Na$_{3}$PS$_{4}$ (sodium thiophosphate) [#31] by hybrid DFT (HSE06) -> theoretical direct band gap 4.053 eV [lab value: Na3PS4 (P-421c): band gap 4.05 eV (powder, UV-vis diffuse reflectance)]
LaCuZnGe$_{2}$ [#119] by PET-OMat-S (machine-learned potential) -> lowest zone-centre optic mode frequency (negative when imaginary) -36.35 cm-1
Ga$_{4}$AlN$_{2}$P$_{3}$ [#160] by PET-OMat-S (machine-learned potential) -> formation enthalpy -0.34 eV/atom
GaBAs$_{2}$ [#160] by revTPSS -> formation enthalpy 0.04 eV/atom
alpha-niobium dioxide [#88] by PET-MAD-S 1.6 (machine-learned potential) (remark: without LO-TO splitting) -> highest-frequency Γ mode without LO–TO splitting 736 cm-1
Hf$_{3}$SiO [#63], under 6 GPa by DFT (r2SCAN) -> density of states within about 0.2 eV of the Fermi energy 0.262 states/eV per atom
HfMoW₂Si₄ [Pmmm, no. 47] by OFR2 (remark: doubtful: it includes the strain energy of another functional's geometry) -> formation enthalpy 0.02 eV/atom
AgAuTl$_{2}$Te$_{8}$ [#2] by DFT (PBEsol) -> theoretical density 8.336 g/cc, average nearest-neighbour interatomic distance 2.825 Å, lattice parameter a 6.759 Å, lattice parameter b 6.862 Å, c-axis length 8.675 Å, mean Tl-site bond distance (CN = 6) 3.072 Å
YScNb$_{3}$C$_{4}$ [#8], -2.4% isotropic strain within the (001) plane by hybrid DFT (HSE06) -> volume per atom 12.9 Å³/atom
Ru$_{2}$NiSnSi$_{2}$ [#123], constrained to the Ru$_{2}$NiGeSi$_{2}$ lattice by SevenNet-l3i5 (machine-learned potential) (remark: doubtful: a control may not isolate what it is meant to, or may not be quite as described) -> bulk elastic modulus 279 GPa
Hf$_{5}$CrN$_{6}$ [#12] by DFT (r2SCAN) (remark: not the ground state) -> lattice parameter a 5.485 Å, lattice parameter b 9.512 Å, c-axis length 5.479 Å, theoretical density 12.69 g/cc, average nearest-neighbour interatomic distance 2.194 Å, cell angle beta (conventional cell) 109.7 deg
Lu2Ir5B4 [Fmmm] by hybrid DFT (HSE06) -> formation enthalpy -0.87 eV/atom